First-principles data

- AlPS4 (aluminum thiophosphate) (C2/m), ISPIN = 1: r2SCAN+rVV10 cell volume per atom 20 Å^3/atom; vs observed: AlPS4 (P222): volume 23.99 Å³/atom (diffraction)
- Ba6Mg19Al4 (F-43m): r²SCAN formation energy -0.1 eV/atom
- Ta2IrAl3 (P63/mmc): r²SCAN current spin polarisation (positive for majority spin) 0.00 %, minimum plasma frequency over all directions 2.86 eV, ħω_p (largest principal component) 3.96 eV, ρλ 17.4 10⁻¹⁶ Ω m², resistivity–mean free path product along the most favorable axis 12.8 10⁻¹⁶ Ω m², ρλ along the worst axis 21.1 10⁻¹⁶ Ω m²
- Cu2Au2O3 (I41/amd): r²SCAN modulus of elasticity in shear 28 GPa, modulus of elasticity in tension 79 GPa